| Formula | Symmetry | System | Theory | Remark | Result | measured |
|---|---|---|---|---|---|---|
| InGa2TeSe2 | P3m1 | at 1.5 GPa | HSE06+D3 | - | volumetric change -6.112 % | - |
| Sn<sub>5</sub>Si<sub>2</sub>C<sub>7</sub> | R3m | - | r2SCAN+rVV10 | - | mean atomic volume 14.3 A^3/atom | - |
| ordered Ga<sub>0.75</sub>Al<sub>0.125</sub>In<sub>0.125</sub>As<sub>0.875</sub>Sb<sub>0.125</sub> | Cm | -1% uniaxial deformation along [001] | LAK | - | directional harmonic mean hole mass ⟨1/m<sub>h</sub>*⟩⁻¹ 0.200 m_e | - |
| B2 uranium monobismuthide | - | - | HSE06 hybrid DFT | - | magnetic moment per atom 1.60 Bohr magnetons per atom | - |
| PbBi<sub>2</sub>HfO<sub>6</sub> | R3 | - | DFT (PBEsol) | doubtful: two programs disagree under PBEsol | isotropic aggregate V<sub>S</sub> 1.291 km/s; Debye temperature Θ<sub>D</sub> from the average sound velocity 174.9 K | - |
| PbHgZnTe<sub>3</sub> | I4mm | - | SCAN | - | electronic density of states near the Fermi level (within about 0.2 eV) 0.496 states/eV per atom | - |
| CsTlAg<sub>2</sub>Br<sub>4</sub> | I222 | - | r2SCAN meta-GGA | - | mean atomic volume 35.7 A^3/atom | - |
| Mg<sub>2</sub>AuInS<sub>4</sub> | I-42m | (001) biaxial strain, ε = +3% | HSE06 hybrid DFT | - | computed electronic band gap 2.19 eV | - |
| La<sub>2</sub>Pd<sub>4</sub>Pt<sub>2</sub>In | C2/m | - | DFT (PBEsol) | - | mean atomic volume 19.4 A^3/atom | - |
| Ba2NbIrO6 | Fm-3m | - | DFT (PBEsol) | doubtful | directional harmonic mean hole mass ⟨1/m<sub>h</sub>*⟩⁻¹ 1.658 m_e | - |
| TiSTe | P3m1 | - | DFT-LDA | - | electronic density of states near the Fermi level (within about 0.2 eV) 0.456 states/eV per atom | - |
| KDyTe2 | R-3m | - | r2SCAN meta-GGA | - | E<sub>f</sub> -1.61 eV per atom | - |
| uranium diarsenide | Pnma | - | HSE06 hybrid DFT | - | electronic density of states near the Fermi level (within about 0.4 eV) 0.125 states/eV per atom; electron spin polarization in an energy window around E<sub>F</sub> 36.77 %; largest single-site spin moment (m<sub>max</sub>) 1.896 Bohr magnetons | UAs2 (P4/nmm): ordered moment 1.6 μB (for U, 4.2 K) |
| Au<sub>2</sub>CuSb | P4/mmm | - | MS0 | - | electronic density of states near the Fermi level (within about 0.2 eV) 0.316 states/eV per atom; average Fermi velocity 8.063 10⁵ m/s | - |
| Mg<sub>2</sub>Y<sub>3</sub> | P4/mmm | - | PET-MAD-S 1.6 (machine-learned potential) | without LO-TO splitting | maximum zone-center phonon frequency (no LO-TO splitting) 227 cm⁻¹ | - |
| ordered Y<sub>2</sub>Hf<sub>1.5</sub>Ti<sub>1.5</sub>O<sub>9</sub> | Cm | - | r2SCAN meta-GGA | - | a-axis length 16.65 Å; b 5.547 Å; cell length c 9.618 Å; density 6.059 g/cm³; ⟨d<sub>NN</sub>⟩ 2.003 Å; β angle of the conventional unit cell 125.3 degrees | - |
| C4H6N6O3 | C2/c | +1.2% biaxial strain in the (001) plane | r2SCAN+D3(BJ) | - | mean atomic volume 9.5 A^3/atom | unstrained C4H6N6O3 (C2/c): volume 9.76 Å³/atom (100 K, diffraction) |
| SrZnGeSe4 | Ama2 | - | r2SCAN meta-GGA | - | density 4.722 g/cm³; ⟨d<sub>NN</sub>⟩ 2.492 Å; a-axis length 10.93 Å; b 10.81 Å; cell length c 6.443 Å; mean distance between the zinc site and the 4 closest atoms 2.482 Å | - |
| YScTi<sub>2</sub>V<sub>2</sub>Ir<sub>4</sub> | C222 | - | DFT-LDA | - | electronic density of states near the Fermi level (within about 0.2 eV) 0.779 states/eV per atom | - |
| Pd5Cu4 | I4/mmm | +2% biaxial strain in the (100) plane | HSE12s | - | electronic density of states near the Fermi level (within about 0.2 eV) 0.301 states/eV per atom; elastic strain energy 7.391 meV/atom; average in-plane normal stress (+ tensile, − compressive) 4.194 GPa | - |
| A-type yttrium sesquioxide | P-3m1 | -3% uniaxial deformation along [11-20] | PET-OMat-S+D3(BJ) (machine-learned potential) | - | mean atomic volume 13.5 A^3/atom | unstrained Y2O3 (Ia-3): volume 14.81 Å³/atom (diffraction) |
| La<sub>2</sub>CCl<sub>2</sub> | P-3m1 | - | DFT-LDA | - | electron band mass 0.52 m_e | - |
| MnOsSe<sub>2</sub> | P-4m2 | - | DFT-LDA | - | magnetic moment per atom 0.45 Bohr magnetons per atom | - |
| Nb2V2PdIn | Cmm2 | -2.4% uniaxial strain along [010] | r2SCAN meta-GGA | - | mean atomic volume 16.2 A^3/atom | - |
| PtNb<sub>2</sub>Se<sub>6</sub> | C2/m | (010) biaxial strain, ε = -1.6% | rev-vdW-DF2 | - | computed electronic band gap 0.00 eV | - |
| Cu<sub>2</sub>HfP<sub>2</sub> | P-3m1 | under biaxial strain of -1.5% in the (0001) plane, other dimensions fixed | PET-OMAD-S (machine-learned potential) | - | min. optical phonon freq. at Γ (imag. as negative) 115.2 cm⁻¹ | - |
| Sn<sub>4</sub>Te<sub>3</sub>SeH<sub>4</sub>I<sub>4</sub> | R3m | - | rVV10 | without LO-TO splitting | maximum zone-center phonon frequency (no LO-TO splitting) 1340 cm⁻¹ | - |
| YScO4 | Cm | +1% biaxial strain in the (001) plane | HSE06+BSE | - | binding energy of the first direct exciton 1.059 eV; photon energy of the first optically allowed exciton resonance 4.362 eV; real part of the complex refractive index at 589 nm with excitonic effects 2.119 | - |
| L10 VPt | - | - | DFT-LDA | - | E<sub>f</sub> -0.58 eV per atom | - |
| Rb2TeBr2Cl2I2 | C2/m | -1.5% uniaxial strain along [010] | HSE06 hybrid DFT | - | computed smallest valence-to-conduction band gap at the same k-point 2.838 eV; directional harmonic mean hole mass ⟨1/m<sub>h</sub>*⟩⁻¹ 1.280 m_e; elastic strain energy 0.274 meV/atom; uniaxial stress (tension positive) -0.130 GPa | - |
| NiMo | Pm-3m | - | PET-OMat-S (machine-learned potential) | - | mean atomic volume 13.4 A^3/atom | - |
| In2B4PSb5 | Cm | - | r2SCAN meta-GGA | - | density 5.785 g/cm³; ⟨d<sub>NN</sub>⟩ 2.274 Å; a-axis length 20.93 Å; b 3.898 Å; cell length c 6.787 Å; β angle of the conventional unit cell 108.9 degrees | - |